Calculated properties

formula, symmetry, system, theory, remark, result, expt.
tetragonal yttrium dicarbide, -, "Y-site Mo, 1 out of 16", r2SCAN, -, D(E) averaged from about 0.4 eV below to about 0.4 eV above E_F 0.243 states/eV per atom, -
Ca₂YAgSe₄, P2/m, -, r2SCAN, -, E_f -1.83 eV per atom, -
Li₃BaTa₄O₁₂, Im3̄, "neutral O-site vacancy, 40 atoms per supercell", WC, -, D(E) averaged from about 0.4 eV below to about 0.4 eV above E_F 0.176 states/eV per atom, -
magnesium selenate, I4̄, "O-site S, 1 out of 16", HSE06, -, calculated largest E_g near the Fermi energy 4.786 eV; calculated HOMO-LUMO gap 4.786 eV, -
Ti₆Al₂P, P6̄2m, "neutral Ti-site vacancy (13-fold site), 54-atom cell, μ_i = μ_i(pure element)", PBEsol, -, ΔE_f 2.98 eV, -
MgBi₂O₄, C2/m, -, r2SCAN, -, volume per atom 15.0 A^3/atom, -
ordered Ge₀.₉₃₇₅Si₀.₀₆₂₅, P1, "neutral Ge-site vacancy (site 8 of 15), 32-atom simulation cell, Ge-rich chemical potentials", BEEF-vdW, doubtful: it includes the strain energy of another functional's geometry, ΔE_f 1.70 eV, -
Sn3Ge5Se3Te5, Pm, -, optB88-vdW, -, calculated HOMO-LUMO gap 0.188 eV, -
AuCu5Sn5Bi, P1, "neutral Sn vacancy (site 1 of 5), 24-atom cell", AM05, -, D(E) averaged from about 0.4 eV below to about 0.4 eV above E_F 0.376 states/eV per atom, -
LaZnAl₂Si, I4mm, "La-site Sr, 1 out of 9", r2SCAN, -, D(E) averaged from about 0.4 eV below to about 0.4 eV above E_F 0.410 states/eV per atom, -
(112̄0)-oriented wurtsalt ZnZrN₂ surface, -, film thickness 6.5 Å, PBEsol, -, calculated energy band gap 2.14 eV, -
delafossite CuGaO2, R-3m, "Te substituting for Cu, 14.3% Te", B3PW91, -, calculated largest E_g near the Fermi energy 0.750 eV; calculated HOMO-LUMO gap 0.000 eV; total spin moment per cell 0.994 Bohr magnetons; maximum local spin moment 0.280 Bohr magnetons, "undoped CuGaO2 (R-3m): band gap = 2.55 eV (powder, optical absorption)"